{"compound": "ytterbium silicide (YbSi)", "space_group": "Cmcm", "method": "MACE-MPA-0 (machine-learned potential)", "lowest optical phonon at the zone centre (negative if imaginary) [cm⁻¹]": 69.56}
{"compound": "AgCuAl2", "space_group": "P2/m", "method": "r2SCAN", "density of states at the Fermi level [states/eV per atom]": 0.284, "mean Fermi velocity [10⁵ m/s]": 9.301}
{"compound": "3R-S₂W", "space_group": "R3m", "system": "ε_biax = -4.5% in the (0001) plane", "experimental value": "unstrained S2W (R3m): volume 17.74 Å³/atom (diffraction)", "method": "PET-OMAD-S+D3(BJ) (machine-learned potential)", "volume [Å³/atom]": 15.3}
{"compound": "K2NaBiF6", "space_group": "P4/mmm", "system": "at 3 GPa", "method": "PBEsol", "lattice constant a [Å]": 4.423, "lattice constant c [Å]": 8.886, "density [g/cm³]": 4.053, "mean distance to the nearest neighbour [Å]": 2.299, "shortest distance from Na to its first shell of neighbours [Å]": 2.211, "longest distance from Na to its first shell of neighbours [Å]": 2.256}
{"compound": "Co2Ni2Cu4Al7", "space_group": "P3m1", "system": "-3.6% biaxial strain in the (0001) plane, other dimensions held", "method": "MACE-MPA-0 (machine-learned potential)", "energy relative to the unstrained cell [meV/atom]": 36.94, "mean in-plane stress, positive in tension [GPa]": -12.76}
{"compound": "lutetium telluride (LuTe)", "space_group": "Fm-3m", "system": "fixed LuSe cell", "method": "PBEsol", "density of states within about 0.2 eV of the Fermi level [states/eV per atom]": 0.431, "mean Fermi velocity [10⁵ m/s]": 9.574}
{"compound": "BaAl₄ intermetallic", "space_group": "I4/mmm", "system": "ε_biax = +1.5% in the (001) plane", "method": "LDA", "lowest optical phonon at the zone centre (negative if imaginary) [cm⁻¹]": 68.57}
{"compound": "cobalt nickel silicide (Co₃NiSi₄)", "space_group": "R3", "method": "PBE", "density of states within about 0.2 eV of the Fermi level [states/eV per atom]": 0.408}